FePd2Ga in P4/mmm | HSE06 (remark: doubtful: it includes the strain energy of another functional's geometry) | formation energy -0.55 eV per atom
HfV$_8$Mo$_2$W in P3m1 | r²SCAN | average volume per atom 14.6 Å³ per atom
B4BiAsSb2 in Amm2, -1.6% biaxial strain in the (001) plane | HSE06 | theoretical energy gap 0.91 eV
Lu$_3$HfZn$_2$Al$_6$ in R3m | PBEsol | near-Fermi-level density of states (DOS, window half-width ≈ 0.4 eV) 0.581 states/eV per atom
PbTe in I4/mmm | HSE06 | theoretical minimum direct band gap 1.183 eV [observed: PbTe (rocksalt, Fm-3m): smallest direct gap = 0.32 eV (300 K, direct)]
Hf$_2$TaVS$_8$ in P3m1, with the lattice vectors of Hf$_2$TaZrS$_8$ | vdW-DF2 (remark: doubtful) | near-Fermi-level density of states (DOS, window half-width ≈ 0.4 eV) 0.455 states/eV per atom
InAlPAs in P3m1, uniaxial [1-100] strain of +1.5% | M11 | theoretical energy gap 5.62 eV
SrSn$_2$Te$_3$ in Immm | PBEsol | lattice parameter along the a axis 4.536 Å | length of lattice vector b 6.399 Å | c 13.69 Å | crystallographic density D$_x$ 5.918 g/cm^3 | mean nearest-neighbour distance 3.175 Å
WO2 in Pbcn, on the lattice of TiO2 | r²SCAN | near-Fermi-level density of states (DOS, window half-width ≈ 0.4 eV) 0.284 states/eV per atom
Ca$_2$Co$_3$Cd in R-3m, ↑↑↓ spin order | HISS | theoretical energy gap 0.00 eV
InGa$_5$Al$_2$P$_2$As$_6$ in Fmm2, -1.5% biaxial strain parallel to (001) | HSE06 | theoretical minimum direct band gap 1.709 eV
MgIr$_2$Sn$_2$ in P4/nmm | r2SCAN+SOC | theoretical energy gap 0.00 eV
NiCuGaAl in F-43m | PBEsol | bulk modulus K 154 GPa
ZrAuGa in P-6m2 | PBEsol | near-Fermi-level density of states (DOS, window half-width ≈ 0.4 eV) 0.412 states/eV per atom | VRH shear modulus G 65.56 GPa | Young's modulus (Voigt–Reuss–Hill average) 170.3 GPa | C$_{11}$ 254.0 GPa | C$_{12}$ 128.8 GPa | C$_{13}$ 100.3 GPa
AgZn$_5$ in Cmmm, uniaxial [010] strain of -1.5% | PBEsol | average volume per atom 14.3 Å³ per atom
ZnGe2O5 in P-1 | MACE-MPA-0+D3(BJ) (machine-learned potential) | average volume per atom 10.7 Å³ per atom
Pt$_2$CuAl in P2/m | r²SCAN | average volume per atom 14.2 Å³ per atom
WRuCo$_4$ in F-43m | PBEsol | crystallographic density D$_x$ 12.59 g/cm^3 | mean nearest-neighbour distance 2.426 Å | lattice parameter along the a axis 6.501 Å | mean bond length between the W site and its 16 nearest neighbours 2.726 Å
ScV$_2$Ga$_4$ in I4/mmm | MACE-MPA-0 (machine-learned potential) | bulk modulus K 120 GPa
cubic TiS$_2$ in Fd-3m, -2% biaxial strain parallel to (110) | r2SCAN-L | average volume per atom 18.9 Å³ per atom [observed: unstrained TiS2 (C2/m): volume = 39.12 Å³/atom (diffraction)]
LuFeC2 in P4/nmm | HSE03 | total magnetic moment per atom 0.41 μB per atom
Ta$_5$Al in Cmmm | r²SCAN | lattice parameter along the a axis 4.523 Å | length of lattice vector b 13.63 Å | c 3.443 Å | crystallographic density D$_x$ 14.58 g/cm^3 | mean nearest-neighbour distance 2.817 Å | minimum distance from Ta to its nearest neighbors 2.791 Å
Ba$_2$PbO$_2$S$_2$ in P2$_1$/m | MACE-MPA-0 (machine-learned potential) | average volume per atom 24.9 Å³ per atom
Sn$_3$Hg$_3$Se$_5$Te in P4mm | r²SCAN | theoretical energy gap 0.00 eV
C$_4$H$_{24}$Cl$_2$N$_8$NiO$_8$Te$_4$ in P-1 | MGGAC | maximum local spin moment 0.986 μB
TaNbPtS$_6$ in Cm | r2SCAN+D3(BJ) | average volume per atom 20.1 Å³ per atom
WSbBi in I4/mmm, uniaxial [001] strain of +0.8% | rev-vdW-DF2 | average volume per atom 25.7 Å³ per atom
Ba$_3$SiSe in Imma | HSE06 | formation energy -1.00 eV per atom
ordered CoGa$_{0.8}$Al$_{0.2}$ in P4/mmm, uniaxial [110] strain of -0.75% | HSE06 (remark: doubtful: the average over energy may be far from the value at the Fermi level itself, and can even change the other way) | near-Fermi-level density of states (DOS, window half-width ≈ 0.2 eV) 0.264 states/eV per atom
Nd$_2$Rh$_2$Al in Immm, at p = 5 GPa | PBEsol | average volume per atom 19.3 Å³ per atom
C$_6$H$_{10}$O$_3$ in P3$_2$ | G0W0+BSE | binding energy E$_b$ of the lowest-energy direct exciton 3.209 eV | energy of the lowest optically active exciton 6.407 eV | refractive index at 589 nm including excitonic effects 1.555
Au$_2$Ge$_3$ in P6$_3$/mmc | rVV10 | near-Fermi-level density of states (DOS, window half-width ≈ 0.2 eV) 0.483 states/eV per atom